Within PBEsol+DMFT, cubic Mn2GaS4 (Fd-3m, no. 227) (remark: not the ground state) is found to have a largest persistent d-electron local moment in the paramagnet of 4.197 μB and a largest instantaneous d-shell moment m_inst of 4.287 μB.
Within PBEsol, tetragonal Ti4FeRh (P4/mmm, no. 123) (-0.5% axial strain in the [110] direction) is found to have an average DOS within approximately ±0.2 eV of the Fermi level of 0.822 states/eV per atom, a strain energy of 0.268 meV per atom and a σ (uniaxial, tension positive) of -0.913 GPa.
La2AsPO8 (I-4) (-1% uniaxial strain along [100]) was studied in r²SCAN, where its computed minimum vertical band gap equals 5.087 eV.
tetragonal Fe2CoGe (P4/mmm, no. 123) was studied in rVV10, where its lowest Γ-point phonon frequency excluding acoustic modes (imaginary reported as negative) equals 146.7 cm^-1.
Within LDA, orthorhombic Pt3Rh2CuAl6 (Cmmm, no. 65) is found to have an average DOS within approximately ±0.4 eV of the Fermi level of 0.314 states/eV per atom.
monoclinic AgBSe2 (C2/c, no. 15) was studied in HSE06, where its V/N equals 19.2 Å³/atom.
beta-B2O3 (Cmc21) was studied in MACE-MPA-0 (machine-learned potential), where its V/N equals 7.6 Å³/atom. Experimentally, B2O3 (P3121) has a volume of 9.05 Å³/atom (diffraction).
orthorhombic CsNaMgPb (Ama2, no. 40) (+0.75% axial strain in the [001] direction) was studied in r²SCAN (remark: doubtful: the average over energy may be far from the value at the Fermi level itself, and can even change the other way), where its average DOS within approximately ±0.2 eV of the Fermi level equals 0.304 states/eV per atom.